DFT results

compound; space group; measured; functional; remark; result
monoclinic calcium copper fluoride (CaCu2F7); C2/c, monoclinic; -; r²SCAN; -; net magnetic moment μ 0.00 μB per atom
orthorhombic cesium lutetium fluoride (CsLu2F7); Cmmm, orthorhombic; -; PBE; -; "calculated density 5.82 g/cm3; ΔE vs. competing phases -16 meV/atom; cohesion energy 5.54 eV per atom"
monoclinic ordered CrBr0.5Cl2.5; Cm, monoclinic; -; r2SCAN+rVV10; -; V/N 22.9 Å³ per atom
CaPdPb; P-62m; -; PBE; -; net magnetic moment μ 0.00 μB per atom
orthorhombic scandium chromium rhenium boride (ScCrReB6); Pmma, orthorhombic; -; PBE; -; "calculated density 7.05 g/cm3; ΔE vs. competing phases 154 meV/atom; cohesion energy 6.42 eV per atom; DOS at E_F 0.33 per eV per atom"
kalsilite (KAlSiO4); P63; -; r2SCAN0; -; net magnetic moment μ 0.00 μB per atom
tetragonal B1 Li1 Se2; I-42d, tetragonal; -; DD-r2SCANH with spin-orbit coupling; -; theoretical band gap 3.27 eV
Ba2CuNbO6; I4/mmm; -; r²SCAN; -; net magnetic moment μ 0.00 μB per atom
orthorhombic lanthanum mercury fluoride (LaHg2F7); Immm, orthorhombic; -; HSE06; -; theoretical band gap 3.30 eV
CeYAl2O6; Pmc21; -; PBE; -; "calculated density 5.84 g/cm3; ΔE vs. competing phases 32 meV/atom; cohesion energy 6.64 eV per atom"
orthorhombic potassium lithium chromium oxide (KLiCrO4); I222, orthorhombic; KLiCrO4 (Pna21): volume 15.01 Å³/atom (diffraction); r²SCAN; -; V/N 15.6 Å³ per atom
rhombohedral sodium thallium yttrium chloride (NaTl2YCl6); R-3, rhombohedral; -; r2SCAN+rVV10; -; formation enthalpy -2.02 eV per atom
orthorhombic potassium indium phosphide (KInP2); C2221, orthorhombic; -; r2SCAN+rVV10; -; "calculated density 3.27 g/cm3; ΔE vs. competing phases 44 meV/atom; cohesion energy 3.10 eV per atom"
VOI2; Imm2; -; r2SCAN+U+rVV10; the magnetic order is undecided; "maximum magnetic moment on an individual atom 0.81 Bohr magnetons; volume magnetization μ_0M 0.11 T; E(lowest non-FM order) − E(FM) 0.3 meV per magnetic atom"
KLuMn2O6; Cmmm; -; r²SCAN; -; V/N 10.4 Å³ per atom
Rh3Te4; C2/m; -; optB86b-vdW; -; net magnetic moment μ 0.00 μB per atom
L10 TiGa; -; -; PBE; -; theoretical band gap 0.00 eV
monoclinic ordered CsSn0.5Ge0.5Br3; Cm, monoclinic; -; r2SCAN+rVV10; -; net magnetic moment μ 0.00 μB per atom
Ra2YInO5; P21/m; -; HSE06; -; theoretical band gap 3.48 eV
CaCr2Te4; Imma; -; r²SCAN; -; V/N 28.6 Å³ per atom
trigonal cesium thallium molybdenum oxide (Cs3TlMo2O8); P-3m1, trigonal; -; HSE06; -; theoretical band gap 5.65 eV
orthorhombic La3 Ni3 P2 Si1; Cmcm, orthorhombic; -; PBE; -; "calculated density 6.38 g/cm3; ΔE vs. competing phases 13 meV/atom; cohesion energy 5.31 eV per atom; DOS at E_F 0.51 per eV per atom"
Ruddlesden-Popper Sr3Fe2O6; -; -; r2SCAN+U+rVV10; -; V/N 13.7 Å³ per atom
rhombohedral europium magnesium sulfide (EuMgS2); R-3m, rhombohedral; -; PBE; -; "maximum magnetic moment on an individual atom 6.75 Bohr magnetons; volume magnetization μ_0M 0.94 T; Fermi-level spin polarization magnitude 100 %; E(lowest non-FM order) − E(FM) 4 meV per magnetic atom"
beta-niobium(V) oxynitride; -; NbON (P21/c): optical gap 2.1 eV (at an unstated temperature, on a film); PBE; -; theoretical band gap 1.65 eV
monoclinic F4 Mn1 O1 V1; Cc, monoclinic; -; PBE; -; net magnetic moment μ 0.00 μB per atom
orthorhombic barium scandium oxide (Ba2Sc2O5); Pbam, orthorhombic; -; r²SCAN; -; formation enthalpy -3.42 eV per atom
tetragonal chromium titanium oxide (CrTiO4); I41md, tetragonal; -; r2SCAN+U; -; "maximum magnetic moment on an individual atom 1.84 Bohr magnetons; volume magnetization μ_0M 0.39 T; Fermi-level spin polarization magnitude 100 %; E(lowest non-FM order) − E(FM) 23.8 meV per magnetic atom"
tetragonal titanium cobalt hydride (TiCoH4); P4/nmm, tetragonal; -; r²SCAN; -; "maximum magnetic moment on an individual atom 1.21 Bohr magnetons; volume magnetization μ_0M 0.00 T; Fermi-level spin polarization magnitude 0.0 %; E(lowest non-FM order) − E(FM) -56 meV per magnetic atom"
rhombohedral sodium erbium sulfide (NaErS2); R-3m, rhombohedral; -; r²SCAN; 4f levels left out; theoretical band gap 2.72 eV
tetragonal thallium silver cadmium sulfide (TlAgCd2S4); I-4, tetragonal; -; r2SCAN+rVV10; -; theoretical band gap 0.45 eV
trigonal Pt1 S1 Se1; P3m1, trigonal; -; r2SCAN+rVV10; -; net magnetic moment μ 0.00 μB per atom